RhSn2 [I4/mcm]; PBEsol; enthalpy of formation -0.44 eV per atom
SbAs [R3m]; HSE06, corrected for spin-orbit coupling; enthalpy of formation 0.01 eV per atom
SbF3 [Ama2]; PBE+D3; enthalpy of formation -2.32 eV per atom [measured: formation enthalpy -217.2 kcal/mol (298 K)]
ZrAu2 [I4/mmm]; BEEF-vdW, with its ensemble's spread; enthalpy of formation -0.53 eV per atom
L21 Cu2NiSn; r2SCAN, corrected for spin-orbit coupling; enthalpy of formation 0.08 eV per atom [measured: Cu2NiSn (alloy, Fm-3m): formation enthalpy -56.39 kJ/mol, or -0.1461 eV/atom (298 K, tin solution drop calorimetry)]
TmPO4 [I41/amd]; revTPSS; enthalpy of formation -3.08 eV per atom [measured: formation enthalpy -1965 kJ/mol (powder, 298.15 K, oxide-melt solution calorimetry)]
Ba(IO3)2·H2O [C2/c]; LAK; enthalpy of formation -1.19 eV per atom [measured: formation enthalpy -1322 kJ/mol for BaH2I2O7 (compiled standard thermodynamic table)]
CeRu4P12 [Im-3]; RPBE; enthalpy of formation -0.65 eV per atom
rock-salt LiCl [Fm-3m]; rev-vdW-DF2; enthalpy of formation -2.00 eV per atom [measured: formation enthalpy -97.7 kcal/mol (single crystal, 298 K)]
NbAu2 [P6/mmm]; HSE06, corrected for spin-orbit coupling; enthalpy of formation -0.19 eV per atom
NaAsS2 [P21/c]; HSE06+D3; enthalpy of formation -0.70 eV per atom
Cr5B3 [I4/mcm]; HSE06; enthalpy of formation 0.11 eV per atom [measured: formation enthalpy -248.9 kJ/mol (tetragonal, 298 K)]
KSbSe2 [P-1]; r2SCANh; enthalpy of formation -0.83 eV per atom
demicheleite-(Cl) (BiSCl) [Pnma]; HSE06 (remark: it relaxed far from the starting structure); enthalpy of formation -0.68 eV per atom [measured: formation enthalpy -208 kJ/mol (give or take 0.023, at 298 K, from decomposition pressures)]
layered monoclinic GeS2; HSE06+D3; enthalpy of formation -0.39 eV per atom [measured: formation enthalpy -125 kJ/mol, or -0.431 eV per atom (at 298 K, by fluorine bomb calorimetry)]
Na2O [Fm-3m]; HSE06; enthalpy of formation -1.20 eV per atom [measured: formation enthalpy -99.4 kcal/mol (anti-fluorite, 298 K)]
TlTaS3 [Pnma]; r2SCAN+rVV10; enthalpy of formation -0.96 eV per atom
alpha-AgGaO2 [R-3m]; HSEsol; enthalpy of formation -1.35 eV per atom
rock-salt NaBr [Fm-3m]; PET-OMATPES (a learned potential that was trained on r2SCAN), at its own relaxed structure and not DFT's; enthalpy of formation -1.82 eV per atom [measured: formation enthalpy -359.8 kJ/mol (B1, 298 K)]
B2 LuPd; optB88-vdW; enthalpy of formation -0.96 eV per atom
BaAg2SnS4 [I222]; r2SCAN+D3; enthalpy of formation -0.93 eV per atom
KOH [P21/c]; r²SCAN; enthalpy of formation -1.44 eV per atom [measured: KOH (monoclinic, P21/m): formation enthalpy -424.7 kJ/mol (298.15 K)]
NaOsO3 [Pnma]; r2SCAN+rVV10; enthalpy of formation -1.47 eV per atom
Zn3As2 [P42/nmc]; r2SCAN+D3; enthalpy of formation -0.20 eV per atom [measured: formation enthalpy -136 kJ/mol, or -0.282 eV/atom]